Calculated properties

Within vdW-DF-cx, B20 CoSi (space group P213) is found to have an a of 4.401 Å. Experiment gives it a = 4.447 Å (FeSi type (B20), X-ray diffraction).

Within PBE0, Pd₂In₃ (space group P3̄m1) is found to have an a of 4.566 Å and a length of lattice vector c of 5.541 Å. Measurements on it find a = 4.52, c = 5.49 Å (D5_13).

GaV4S8 (space group F-43m) was studied in PBE0, where its a equals 9.881 Å. When it is measured, a = 9.661 Å (diffraction).

SrIn₂As₂ (space group P6₃/mmc) was studied in r2SCANh, where its isotropic shear modulus equals 34.3 GPa, its polycrystalline Young's modulus E equals 84.2 GPa, its isotropic Poisson ratio ν equals 0.229, its elastic constant C11 equals 99.5 GPa, its elastic constant C12 equals 27.7 GPa and its elastic constant C13 equals 28.3 GPa.

Within B3LYP, alpha-trilithium nitride is found to have a V/N of 10.8 A^3/atom. In experiments on Li3N (P6/mmm), the volume is 11.36 Å³/atom (diffraction).

EuIrGe₃ (space group I4mm) was studied in BEEF-vdW, where its V/N equals 20.5 A^3/atom.

Within PET-MAD, harmonic, on a structure that the potential relaxed and DFT didn't, B1 strontium monoxide (remark: without LO-TO splitting) is found to have a highest-frequency Γ mode without LO–TO splitting of 211 1/cm. Experiment gives it a highest zone-centre phonon of 227 cm⁻¹ (infrared dielectric response).

Within r2SCAN+D3, MoB-type tungsten monoboride is found to have a ΔHf of -0.41 eV/atom. As measured, it has a formation enthalpy of -63 kJ/mol (α, tetragonal Bg α-MoB-type, 298 K).

eta′-Cu₆Sn₅ was studied in vdW-DF3-opt2, where its a equals 11.047 Å, its cell parameter along the b axis equals 7.321 Å, its length of lattice vector c equals 9.891 Å and its angle β between lattice vectors a and c equals 98.68 degrees. In experiments on it, a = 11.022, b = 7.282, c = 9.827 Å (on the paper's own axes).

hemimorphite (Zn₄Si₂O₇(OH)₂·H₂O) was studied in B3LYP, where its ΔHf equals -1.91 eV/atom. Measurements on it find a formation enthalpy of -3865 kJ/mol for Zn4Si2H4O10 (298.15 K, melt solution calorimetry).

EuCd₂P₂ (space group P3̄m1) was studied in revPBE, where its ΔHf equals -0.61 eV/atom.

hexagonal yttrium manganate (space group P6₃cm) (r2SCAN+U relaxed structure) was studied in LAK, where its calculated smallest direct gap equals 1.17 eV. Measurements on it find an optical gap of 1.35 eV (powder, absorption edge).

PbCl2-type ThS2 (space group Pnma) was studied in OFR2, where its calculated smallest direct gap equals 1.07 eV.

inverse spinel magnesium thioindate (space group Imma) was studied in r2SCAN+D3, where its a equals 7.628 Å, its cell parameter along the b axis equals 7.539 Å and its length of lattice vector c equals 10.681 Å.

Within HISS, Sr-åkermanite (distrontium magnesium disilicate) (single point on the r2SCAN geometry) is found to have a calculated smallest direct gap of 7.56 eV.

CaTiSiO5 (space group C2/c) was studied in r2SCAN+D4, where its elastic constant C33 equals 260 GPa, its elastic constant C44 equals 53.1 GPa and its elastic constant C66 equals 71.2 GPa.

orthorhombic plumbous chloride was studied in hybrid DFT (HSE06), where its calculated bandgap energy equals 4.82 eV. Experimentally, it has a band gap of 4.86 eV (probably a direct gap, at an unstated temperature, from optical spectra, on microcrystals embedded in NaCl).

Mg₄₈Si₃₄O₈₅(OH)₆₂ (space group Pm) was studied in BLYP, where its a equals 7.501 Å, its cell parameter along the b axis equals 9.388 Å, its length of lattice vector c equals 44.162 Å and its angle β between lattice vectors a and c equals 91.24 degrees.

Cr5B3 (space group I4/mcm) was studied in revTPSS, where its net spin moment equals 0.00 μB/atom.

Within CAM-B3LYP, tetragonal bismuth(III) oxyiodide (geometry from r2SCAN plus rVV10 nonlocal correlation) is found to have a calculated bandgap energy of 4.87 eV. Experiment gives it a band gap of 1.77 eV.

Rb₃Ta₂AsS₁₁ (space group Cc) was studied in DFT (r2SCAN), where its ΔHf equals -1.00 eV/atom.

Within OFR2, Sn₄As₃ (space group R3̄m) (remark: the same as without the splitting, since it is a metal in OFR2) is found to have a highest zone-center phonon frequency with LO-TO splitting of 170 1/cm.

Within HSEsol, GdPt (space group Pnma) is found to have a ΔHf of -1.27 eV/atom. Measurements on GdPt (Pnma) find a formation enthalpy of -218.6 kJ/mol (powder, direct synthesis calorimetry).

Within AM05, ilmenite iron titanium trioxide (space group R3̄) is found to have a calculated bandgap energy of 0.00 eV.